First-principles data

Formula & Symmetry & System & Theory & Volume per atom [Å³/atom] & experiment \\
\hline
Co2PtPdNi4 & Pmmm & - & EAM (force field) & 11.8 & - \\
Sb2S3 & R-3m & - & PBE+D3(BJ) & 23.6 & Sb2S3 (Pnma): volume = 24.33 Å³/atom (225 K, diffraction) \\
As1 Mo1 Si1 & P4/nmm, #129 & - & PET-OMAD-S (machine-learned potential) & 15.1 & - \\
Al1 In1 N3 Sc1 & C2/c, #15 & - & DFT (PBE) & 11.1 & - \\
Ga4 Pb1 Sn3 & I$\bar{4}$2m, #121 & at 1 GPa & DFT (PBEsol) & 22.8 & - \\
Hg1 Li4 Na2 Pb1 & P4/mmm, #123 & -0.8% biaxial strain in the (001) plane & BLYP & 21.2 & - \\
Mg3Cd4HgSe8 & Pm & -1% biaxial strain in the (010) plane & SevenNet-0 (machine-learned potential) & 28.7 & - \\
O4 Pt1 Ru1 & Cmmm, #65 & +1.5% uniaxial strain along [010] & SevenNet-l3i5 (machine-learned potential) & 11.3 & - \\
O4 Pb1 Si1 & Cmmm, #65 & - & SevenNet-0+D3(BJ) (machine-learned potential) & 10.8 & - \\
O3 Pb1 Zr1 & P4mm, #99 & - & DFT-LDA & 14.1 & O3 Pb1 Zr1 (Pbam): volume = 14.25 Å³/atom (300 K, diffraction) \\
O8 Ru3 W1 & C2/m, #12 & -1.5% biaxial strain in the (010) plane & PET-OMAD-S (machine-learned potential) & 10.5 & - \\
Gd2 O2 S3 Ti1 & Pbam, #55 & - & PBE+U & 21.5 & - \\